Simulation summary

When rhombohedral ordered AlP<sub>0.6</sub>Sb<sub>0.4</sub> in #160 (-1.5% biaxial strain in the (10-10) plane) is calculated with PET-OMat-S (machine-learned potential) (remark: without LO-TO splitting), the maximum zone-center phonon frequency (no LO-TO splitting) is 438 cm-1.
When tetragonal BaBiO<sub>2</sub>I in #107 is calculated with DFT-PBEsol, the effective mass of electrons is 0.46 m0.
We ran PET-MAD-S 1.6 (machine-learned potential) on Ta5NbSi2 in P-4m2 and found that its Debye temperature (elastic) is 305.9 K.
We ran DFT (LDA) on Ag2ZnIn in Fmmm and found that its density of states within about 0.4 eV of the Fermi energy is 0.301 states/eV per atom.
We ran DFT-r2SCAN on monoclinic BaPbCdO<sub>2</sub>Br<sub>2</sub> in #8 (remark: doubtful: two programs disagree under PBEsol) and found that its mean bond length between the Cd site and its 2 nearest neighbours is 2.087 Å.
We ran DFT-HSE06 on orthorhombic NaLi<sub>2</sub>Zr<sub>3</sub>Rh<sub>3</sub>Sn<sub>3</sub> in #44 (at 9 GPa) and found that its calculated E<sub>g</sub>^dir is 1.937 eV.
We ran DFT-r2SCAN on tetragonal AgCuHgSnS<sub>4</sub> in #82 (+1.5% biaxial strain in the (100) plane) and found that its lowest zone-center optical phonon frequency (negative if imaginary) is 32.16 cm-1.
We ran DD-r2SCANH+SOC on tetragonal BaMgAsBr in #129 (+2% biaxial strain in the (110) plane, other dimensions held) and found that its calculated band gap is 2.33 eV.
We ran r2SCAN-L on D022 VNi3 in I4/mmm (+0.8% uniaxial strain along [001]) and found that its calculated band gap is 0.00 eV.
When hexagonal Al<sub>4</sub>SiC<sub>4</sub> (+0.75% uniaxial strain along [11-20]) is calculated with DFT-r2SCAN (remark: doubtful: a label or description may not fit the structure that was computed), the largest Al–ligand distance in the first coordination shell is 2.156 Å.
We ran SevenNet-l3i5+D3(BJ) (machine-learned potential) on 1T-platinum disulphide and found that its atomic volume is 17.7 Å³/atom. Experiment gives it a volume of 18.26 Å³/atom (diffraction).
When Ba2Au2Ag2Sn3Ge in C2 is calculated with PET-OMat-S (machine-learned potential), the B<sub>0</sub> is 52 GPa.
When rhombohedral AgCuAl<sub>2</sub> in #160 is calculated with AM05 (remark: doubtful), the mean Fermi velocity ⟨v<sub>F</sub>⟩ is 7.668 10⁵ m/s.
When orthorhombic BaCdAu<sub>2</sub>Zn in #22 is calculated with HISS, the calculated band gap is 0.00 eV.
When orthorhombic ordered ZnSe<sub>0.6</sub>Te<sub>0.4</sub> in #44 is calculated with DFT-HSE06, the calculated band gap is 1.97 eV.
When rhombohedral CrGeF<sub>6</sub> in #148 is calculated with PBEsol+SOC, the net spin moment is 0.50 μ_B/atom.